## WMoSe<sub>4</sub>, ultrathin sheet, both in-plane lattice constants changed by +2%
HSE03 results
computed smallest direct gap: 1.586 eV

## hexagonal RbMgF3 (P63/mmc), +2.4% biaxial strain in the (0001) plane, other dimensions held
GGA-PBEsol results
computed band gap: 6.51 eV

## rhombohedral indium gallium aluminum oxide InGaAl2O6 (R3, no. 146)
PW91 results
electron effective mass: 0.29 m_e

## chromium trioxide (CrO<sub>3</sub>) (Ama2, no. 40)
PBE+rVV10L results
volume: 15.1 Å³/atom
measured: volume 14.71 Å³/atom (diffraction)

## TiCu (P4/nmm)
WC results
density of states within about 0.2 eV of the Fermi level: 0.581 states/eV per atom
mean Fermi velocity: 3.943 10⁵ m/s

## distorted inverse spinel lithium copper vanadate
PBE+U results
computed gap between filled and empty bands at the mesh's k-points, which can be wider than the band gap (0 if under 0.1 eV): 0.40 eV

## Mn<sub>3</sub>Fe<sub>3</sub>Ge<sub>2</sub> (P-6m2, no. 187), uniaxially strained by -4.5% along [0001], zero transverse strain
GGA-PBEsol results
density of states within about 0.2 eV of the Fermi level: 0.868 states/eV per atom
spin polarisation near the Fermi level: 2.77 %
largest spin moment on one atom: 1.598 μB
energy relative to the unstrained cell: 33.09 meV/atom
uniaxial stress, positive in tension: -21.75 GPa

## Pb<sub>2</sub>GeSiO<sub>8</sub> (Pm, no. 6)
SCAN results
hole mass (harmonic mean over directions): 3.170 m_e

## α-rhodium(III) oxide
PW91 results
computed band gap: 0.57 eV
measured: band gap 1.4 eV (I)

## HfZr<sub>4</sub>VN<sub>6</sub> (Pm, no. 6)
GGA-PBEsol results
density: 8.355 g/cm³
mean distance to the nearest neighbour: 2.208 Å
lattice constant a: 5.485 Å
lattice constant b: 3.175 Å
lattice constant c: 7.743 Å
β of the conventional cell: 90.11 °

## Li<sub>2</sub>Be<sub>2</sub>CTe (P4mm, no. 99)
PBE+D3(BJ) results
volume: 12.3 Å³/atom

## Ba<sub>2</sub>LaSbO<sub>6</sub> (R-3, no. 148), under biaxial strain of -2% in the (0001) plane
GGA-PBE results
strain normal to the (0001) plane: 2.393 %

## half-Heusler HfNiSi, at 16 gigapascals
PW91 results
computed band gap: 0.81 eV

## hafnium titanate (HfTiO<sub>4</sub>) (P2<sub>1</sub>, no. 4), under biaxial strain of -0.8% in the (001) plane
GGA-PBEsol results
lattice constant a: 4.906 Å
lattice constant b: 4.993 Å
lattice constant c: 5.142 Å
density: 7.754 g/cm³
mean distance to the nearest neighbour: 1.977 Å
shortest distance from Hf to its first shell of neighbours: 2.020 Å
measured: unstrained HfTiO4 (Pbcn): density 7.21 g/cm³

## V<sub>2</sub>Se<sub>8</sub>I (I422, no. 97)
GGA-PBE results
formation energy: -0.45 eV/atom

## B31 nickel monosilicide, strained +4.5% in shear between [010] and [100]
r²SCAN results
density of states within about 0.2 eV of the Fermi level: 0.243 states/eV per atom

## ZnMgO2, sheet
GGA-PBE results
mean distance to the nearest neighbour: 2.092 Å
height between the outermost atoms: 6.566 Å
lattice constant a: 2.958 Å
mean distance from the Zn site to its 4 nearest neighbours: 2.092 Å

## calomel (mercurous chloride)
LDA (VWN) results
computed band gap: 2.20 eV
measured: band gap 3.5 eV

## NbW<sub>3</sub>S<sub>7</sub>Se (Pm, no. 6), +2% axial strain in the [100] direction
PBE+D3(BJ) results
computed band gap: 0.00 eV

## FeSe2 (Pa-3)
PBE+D3(BJ) results
bulk modulus: 137 GPa
measured: FeSe2 (marcasite-type orthorhombic, Pnnm): bulk modulus 114.1 GPa (single crystal, 300 K, single-crystal X-ray microdiffraction in diamond anvil cell)

## Ta<sub>3</sub>FeAl<sub>2</sub>B (Fd-3m, no. 227)
GGA-PBE results
largest spin moment on one atom: 0.000 μB

## KCr<sub>3</sub>O<sub>8</sub> (C2/m, no. 12), -1% axial strain in the [001] direction
GGA-PBE results
largest spin moment on one atom: 2.660 μB

## SnGeO<sub>4</sub> (Cmmm, no. 65)
GGA-PBE results
hole mass (harmonic mean over directions): 1.418 m_e

## CsPbClBr<sub>2</sub> (P4/mmm, no. 123)
r²SCAN results
remark: doubtful: it includes the strain energy of another functional's geometry
formation energy: -1.64 eV/atom